DFT results

[r2SCAN+rVV10] Hf₂TaTiO₈ [Pmm2]: maximum atom-resolved spin moment = 0.885 μ_B
[GGA-PBEsol] CsAu₃Se₂ [P3̄m1], -0.75% (101̄0) biaxial strain: lowest zone-centre optic mode frequency (negative when imaginary) = 36.10 cm^-1, mean clamped-ion dielectric constant = 6.876, static refractive index n(0) averaged over directions = 2.622
[GGA-PBEsol] W₂TiIrO₈ [Cmm2]: ΔHf = -1.98 eV atom⁻¹
[SevenNet-0 (machine-learned potential)] CaCuAlSb₂ [P3m1], (0001) biaxial strain, ε∥ = +1.5%, ε⊥ = 0: ΔE vs. the undeformed cell = 4.384 meV per atom, mean biaxial stress (tension positive) = 1.681 GPa
[GGA-PBE] Hf₂TiMoSi₄ [Pmmm], 8 GPa: volume = 15.2 Å³ per atom
[DFT-LDA] LiAg₂As [Fm3̄m] (remark: doubtful: it includes the strain energy of another functional's geometry): ΔHf = -0.20 eV atom⁻¹
[r2SCAN meta-GGA] Ba₄Hf₃ZrS₁₂ [P1̄], -2% [001] uniaxial strain: longest center-to-vertex distance in the Ba coordination polyhedron = 3.455 angstrom, strain averaged over the two transverse directions = 0.540 %
[GGA-PBEsol] beta-Nb₂N [P3̄1m], -1.2% (0001) biaxial strain: density of states N(E) averaged over approximately EF ± 0.2 eV = 0.378 states/eV per atom, ΔE vs. the undeformed cell = 5.798 meV per atom, mean biaxial stress (tension positive) = -6.128 GPa
[DFT-LDA] Cl [Fmmm], 2 GPa: volume = 19.8 Å³ per atom; vs lab value: Cl (Cmce) at ambient pressure: volume = 29.05 Å³/atom (diffraction)
[PBE+SOC] galena (PbS), +2.4% [001] uniaxial strain: volume = 27.3 Å³ per atom; vs lab value: unstrained PbS (Fm-3m): volume = 26.15 Å³/atom (diffraction)
[GGA-PBE] Ti₂NbCo₂Al₃ [Pmm2]: density of states N(E) averaged over approximately EF ± 0.2 eV = 0.865 states/eV per atom, near-EF spin polarization = 13.22 %, maximum atom-resolved spin moment = 0.681 μ_B
[rigid-ion Morse (force field)] perovskite MgGeO3 [Pnma], +1.5% uniaxial strain along [001]: ΔE vs. the undeformed cell = 1.988 meV per atom, axial stress under uniaxial loading (tensile positive) = 4.483 GPa
[GGA-PBE] NaCl-type LaSe: volume = 28.5 Å³ per atom; vs lab value: volume = 27.65 Å³/atom (diffraction)
[LAK] HfTiSSe₃ [P3m1] (remark: doubtful: so small a gap may close between the k-points): calculated energy band gap = 0.04 eV
[GGA-PBEsol] cubic LaAlO3 [Pm-3m]: ΔHf = -3.38 eV atom⁻¹; vs lab value: LaAlO3 (perovskite, R-3c): formation enthalpy = -1801.6 kJ/mol, or -3.7345 eV/atom (298 K)
[GGA-PBE] CuCoAl₂ [Fm3̄m]: calculated energy band gap = 0.00 eV
[GGA-PBE] Li₂MgBi [P4/mmm]: B0 = 31 GPa
[PET-MAD-S 1.6 (machine-learned potential)] Nb3N2 [R-3m]: stiffness matrix element C44 = 74.14 GPa, isotropic Poisson ratio (VRH) = 0.373, longitudinal sound velocity vl (polycrystalline) = 6.251 km/s, polycrystalline transverse sound velocity = 2.811 km/s, elastic Debye temperature θD = 405.9 K
[PW91] Na₃SI [Pm3̄m], R32 starting configuration: structural energy difference relative to the Pm3̄m form = -0.22 meV per atom
[rev-vdW-DF2] FeNbO2Se2 [P2/m], spins alternating (010) planes: D_calc = 5.663 g/cm³, mean distance to the closest neighbouring atom = 2.162 angstrom
[r2SCAN meta-GGA] NiGe2 [Cmce], +2% biaxial strain in the (001) plane: density of states N(E) averaged over approximately EF ± 0.4 eV = 0.368 states/eV per atom, mean biaxial stress (tension positive) = 4.591 GPa
[r2SCAN meta-GGA] TiZn [P6̄m2]: density of states N(E) averaged over approximately EF ± 0.2 eV = 0.611 states/eV per atom, mean magnitude of the group velocity on the Fermi surface = 3.767 10⁵ m/s
[PBE+D4] InGa₂AlO₆ [R3] (remark: doubtful): orientationally averaged effective hole mass (harmonic average) = 1.646 m_e
[PBEsol+U] LiMnNbO₄ [P4₃22]: calculated energy band gap = 2.44 eV